DFT results

compound	symmetry	method	mean atomic volume of the structure optimised with a machine-learned potential and not with DFT [Å^3/atom]	ΔEf with both energy and relaxation from an ML potential instead of DFT [eV per atom]	energy relative to competing phases from a machine-learning potential, on a geometry optimized with the potential but not with DFT [meV/atom]	experiment
Al4Ir	F222	a learned potential, on a structure that the potential relaxed and DFT didn't	16.50	-0.309	282	-
B2CO2F6	P-1	a learned potential, on a structure that the potential relaxed and DFT didn't	14.13	-2.597	9	-
CsSe3	Pbca	a learned potential, on a structure that the potential relaxed and DFT didn't	36.46	-0.600	47	-
Ag2Sc2O	Fd-3m	a learned potential, on a structure that the potential relaxed and DFT didn't	18.75	-1.178	329	-
RbHf2Ge2Te2	I4/mmm	a learned potential, on a structure that the potential relaxed and DFT didn't	24.38	-0.847	48	-
SeO2	P31	a learned potential, on a structure that the potential relaxed and DFT didn't	15.05	-0.710	86	SeO2 (P42/mbc): volume = 14.75 Å³/atom (286 K, diffraction), formation enthalpy = -53.8 kcal/mol (298 K)
Ga2NbTi8SbH3	P4/mmm	a learned potential, on a structure that the potential relaxed and DFT didn't	13.60	-0.397	42	-
Ni3DyLaP3O	P4/nmm	a learned potential, on a structure that the potential relaxed and DFT didn't	14.93	-1.528	29	-